Calculated properties

DFT (r2SCAN) predicts that rhombohedral Al$_{5}$N$_{2}$As$_{2}$Sb (R3m, #160) has a ρ of 3.916 g/cc, a mean nearest-neighbour distance of 2.171 Å, a length of lattice vector a of 3.696 Å and an average first-shell bond length around the Al site of 2.290 Å.
DFT (r2SCAN) predicts that cubic NbGaBa$_{2}$O$_{6}$ (Fm$\bar{3}$m, #225) (+3% biaxial strain in the (111) plane) has a length of lattice vector a of 8.187 Å, a ρ of 6.465 g/cc, a mean nearest-neighbour distance of 2.193 Å, a minimum first-shell coordination distance d$_{min}$ of Nb of 2.023 Å, a longest center-to-vertex distance in the Nb coordination polyhedron of 2.023 Å and an ε$_{⊥}$ (normal to the (111) plane) of -1.506 %.
Experiment gives PdCu (Pm-3m) a volume of 13.34 Å³/atom (diffraction). hybrid DFT (HSE06) gives PdCu (R-3m) an atomic volume of 13.5 Å^3/atom.
hybrid DFT (HSE06) gives rhombohedral Mo$_{3}$W$_{4}$ (R$\bar{3}$m, #166) (remark: doubtful: it includes the strain energy of another functional's geometry) an enthalpy of formation of -0.01 eV per atom.
DFT (r2SCAN) gives CsRbCu4V2S8 (Pm) an electron effective mass of 3.47 mₑ.
DFT-LDA gives trigonal PtAgNaF$_{6}$ (P312, #149) an atomic volume of 13.6 Å^3/atom.
DFT (r2SCAN) gives Cd5SeTe4 (Imm2) an enthalpy of formation of -0.60 eV per atom.
WC predicts that cubic Cu$_{4}$ScMg (F$\bar{4}$3m, #216) (-2% uniaxial strain along [111]) has a computed band gap E$_{g}$ of 0.00 eV.